First-principles data

When Br8 Cu2 Mn1 Rb3 (#164) is calculated with HSE06 hybrid DFT, the calculated band gap is 0.00 eV.
We ran HSE06 hybrid DFT on Zn2OF2 (Ibam) and found that its calculated band gap is 3.46 eV.
We ran HSE06 hybrid DFT on Fe1 Mg1 O14 P4 V1 (#1) and found that its calculated band gap is 2.44 eV.
When barium hydroxide bromide (Ba(OH)Br) (#62) is calculated with HSE06 hybrid DFT, the calculated band gap is 5.75 eV.
When zirconium diantimonide (ZrSb₂) (#58) is calculated with r2SCAN meta-GGA, the calculated band gap is 0.00 eV.
We ran HSE06 hybrid DFT on BaAgInP2 (C2/m) and found that its calculated band gap is 0.65 eV.
We ran HSE06 hybrid DFT on BaNdInO4 (P21/c) (remark: 4f levels left out) and found that its calculated band gap is 4.18 eV.
We ran r2SCAN+rVV10 on Cs1 Sb1 Te3 Zn1 (#63) and found that its calculated band gap is 0.00 eV.
We ran HSE06 hybrid DFT on Ba1 Mg1 O2 (#152) and found that its calculated band gap is 4.71 eV.
We ran HSE06 hybrid DFT on Cd1 Cs1 F7 Hf1 (#63) and found that its calculated band gap is 7.39 eV.
When M-Nb2O5 (I4/mmm) is calculated with HSE06 hybrid DFT, the calculated band gap is 2.86 eV. In the lab, Nb2O5 (phase not stated) shows a band gap of 3.4 eV (approximate).
We ran HSE06 hybrid DFT on magnesium metastannate (MgSnO₃) (#62) and found that its calculated band gap is 3.99 eV. In the lab, MgSnO3 (phase not stated) shows an optical gap of 3.38 eV (film, direct allowed, spray-deposited from 1:1 Mg:Sn solution, annealed at 500 C, Tauc plot).
When C₁₇H₉F₄N (#2) is calculated with HSE06 hybrid DFT, the calculated band gap is 3.66 eV.
When Ti3AgZn4 (Pmmm) is calculated with r2SCAN meta-GGA, the calculated band gap is 0.00 eV.
When Hf5 Mo1 N6 (#12) is calculated with HSE06 hybrid DFT, the calculated band gap is 0.00 eV.
We ran r2SCAN+rVV10 on Ba1 Ca1 Cd1 Cl6 (#163) and found that its calculated band gap is 5.12 eV.
When Ba1 N7 Si4 Y1 (#186) is calculated with HSE06 hybrid DFT, the calculated band gap is 4.20 eV. Experimentally, Ba1 N7 Si4 Y1 (P63mc) has an optical gap of 4.9 eV (for creating an exciton, at an unstated temperature, by diffuse reflectance).
When BaSc2(P2O7)2 (P-1) is calculated with GW (G0W0@r2SCAN), the calculated band gap is 8.74 eV.
When Cl6 K1 La1 Li2 (#146) is calculated with r2SCAN+rVV10, the calculated band gap is 4.73 eV.
We ran r2SCAN meta-GGA on Sr7SnN6 (Pbcn) and found that its calculated band gap is 1.45 eV.
We ran r2SCAN+rVV10 on O1 Po1 Rb4 (#63) and found that its calculated band gap is 1.08 eV.
When Cs4NiAs2 (R-3m) is calculated with HSE06 hybrid DFT, the calculated band gap is 1.69 eV.
We ran HSE06 hybrid DFT on Cl6 H8 N2 Ru1 (#225) and found that its calculated band gap is 1.64 eV.
We ran r2SCAN meta-GGA on MgCrB4 (P6/mmm) and found that its calculated band gap is 0.00 eV.